InB4N5 (Imm2) | HSE06 | calculated direct gap E_g,dir: 3.528 eV | median of the energy distribution of optical transitions: 11.54 eV
SnSeO (P31) | r²SCAN | electron effective mass m*: 0.28 m_e
Rb2GeH5F (I4mm) | SCAN | calculated band gap: 2.1 eV
MoCrP2 (P-3m1) | HSEsol (remark: doubtful: it includes the strain energy of another functional's geometry) | total energy minus that of the P-6m2 configuration in which 12% of pairs are unlike: -2.888 meV/atom
CuPN2 (I-42d), -2.4% biaxial strain in the (001) plane | HSE06 | calculated band gap: 3.4 eV
HfCrRuAl (F-43m), spins parallel | LDA | net magnetization: 0.7 μB per atom
NbRu2Ag (P4/mmm) | SCAN+rVV10 | atomic volume: 15 Å3/atom
Ni2UP2 (I4/mmm), +2.25% uniaxial strain along [110] | rev-vdW-DF2 | net magnetization: 0.3 μB per atom
Pt3ZrSr2Sb4 (P-4m2), +1.2% biaxial strain in the (001) plane | TM | average DOS within approximately ±0.2 eV of the Fermi level: 0.439 states/eV per atom | strain energy per atom: 2.011 meV/atom | mean in-plane stress (negative in compression): 1.149 GPa
Ti2WZr2C5 (R-3m), R-3m order with 25% unlike pairs | PET-MAD-S 1.6 (machine-learned potential) | Debye temperature derived from elastic moduli: 682.8 K
In3AlRh2Cu2Fe4Hf4 (Fmm2) | PET-OMat-S (machine-learned potential) (remark: not the ground state) | atomic volume: 16 Å3/atom
AgV2O6 (P-1), at 8 GPa | HLE17 | largest local spin magnetic moment μ_spin: 0.053 μ_B
WSe2 (P-6m2), +1.5% biaxial strain in the (0001) plane | GFN1-xTB (tight binding) (remark: doubtful: it relaxed to a cell whose proportions differ from the given one's by over 8%) | hole eff. mass (directional harmonic avg.): 0.783 m_e | strain energy per atom: 5.223 meV/atom | mean in-plane stress (negative in compression): 2.800 GPa [measured: WSe2 (1H monolayer, P63/mmc): hole mass 0.4 m_e (monolayer, doped, scanning SET compressibility)]
Pt2Cu7 (P-31m) | PBEsol | bulk modulus B: 194 GPa
MgBaO2 (P4/mmm) | HSE06 | atomic volume: 17 Å3/atom
V3InN (Pm-3m) | PET-OMAD-S (machine-learned potential) | bulk modulus B: 192 GPa
C10H6Te2 (P-1) | HSE06+D3 | calculated direct gap E_g,dir: 2.894 eV | hole eff. mass (directional harmonic avg.): 2.081 m_e
AlZn2NSe2 (Cmc21) | RS-DDH | calculated direct gap E_g,dir: 2.864 eV
Ga6NP4As (P3m1) | PET-MAD-S 1.6 (machine-learned potential) | lowest zone-center optical phonon frequency (negative if imaginary): 48.09 cm⁻¹
C26H12Se8 (P-1) | TM | calculated band gap: 1.5 eV
Ta3PdPt2 (P4/mmm) | RPA@r2SCAN | formation energy from the elements: -0.5 eV per atom
MgHgTe2 (P3m1) | PBEsol | lowest zone-center optical phonon frequency (negative if imaginary): 25.59 cm⁻¹ | lowest photon energy hν with α ≥ 10 μm⁻¹: 1.944 eV | reflectance R at λ = 589 nm: 30.03 % | refractive index at 589 nm: 3.329 | Im(ñ) at 589 nm: 0.540 | refractive index at 193 nm: 1.308
silver aluminum sulfide (Amm2) | r²SCAN | median of the energy distribution of optical transitions: 6.229 eV
Pt2HfSe6 (C2/m) | PBE0 | calculated direct gap E_g,dir: 2.108 eV
Mn3Pt4Cu (P4/mmm) | MVS (remark: not the ground state) | average DOS within approximately ±0.2 eV of the Fermi level: 0.320 states/eV per atom | spin polarization around the Fermi energy: -26.70 % | largest local spin magnetic moment μ_spin: 4.108 μ_B
hexagonal tungsten carbide (P-6m2), -2.4% uniaxial strain along [1-100] | r2SCAN+SOC | average DOS within approximately ±0.2 eV of the Fermi level: 0.121 states/eV per atom | strain energy per atom: 12.62 meV/atom | σ (uniaxial, tension positive): -16.03 GPa
CdZn5S5Se (P3m1) | vdW-DF3-opt2 | atomic volume: 21 Å3/atom
BaBi2HfO6 (R3), +2.25% shear strain between [0001] and [1-100] | PET-MAD-S 1.6 (machine-learned potential) | strain energy per atom: 0.427 meV/atom | shear stress: 0.418 GPa
MnV4 (I4/m) | MACE-MPA-0 (machine-learned potential) | lowest zone-center optical phonon frequency (negative if imaginary): 186.8 cm⁻¹
Sr2ZnWO6 (Fm-3m) | AM05 | electron effective mass m*: 1.58 m_e
Cu2AgS2O10 (C2/m), -3% uniaxial strain along [010] | PBEsol | atomic volume: 12 Å3/atom
Fe3Mo (Cmcm) | MACE-MPA-0 (machine-learned potential) | atomic volume: 13 Å3/atom